Calculated properties

With GGA-PBE, we obtain for a Sn-for-Zr substitution in ordered Hf0.6Zr0.4N (C2/m) (1/6 substitution) (remark: doubtful) a substitution energy of 6.06 eV.
Calculations on Sr4Zr2SnPbO12 (P4/m) with GGA-PBE (remark: doubtful) yield a directionally averaged hole effective mass (harmonic mean) of 2.588 m_0.
Calculations on ordered InTe0.5S0.5 (110) (Pmn21) (d_slab = 7.8 Å) with GGA-PBEsol yield an electron affinity (EA) of 4.69 eV.
With HSE06@PBE, we obtain for a 2D form of 4H-CdI2 (P63mc) (number of layers: 2) a theoretical energy band gap of 3.20 eV. In the lab, bulk CdI2 (P63mc) shows a band gap of 3.47 eV (an indirect gap, at an unstated temperature, from the absorption edge).
With PBEsol+D3(BJ), we obtain for a sheet of SnSSe (C2/m) (2 layers) an ionization potential (IP) of 6.17 eV.
With PBE+D3(BJ), we obtain for Bi2SbAsSe3Te3 (Pm) a formation enthalpy of -0.23 eV/atom.
With PW91, we obtain for a 2D form of WMoTeSe3 (remark: doubtful) an ionization potential (IP) of 4.83 eV.
With GGA-PBE, we obtain for Ga3Al2As3Sb2 (I-4m2) a theoretical lowest direct bandgap of 0.180 eV.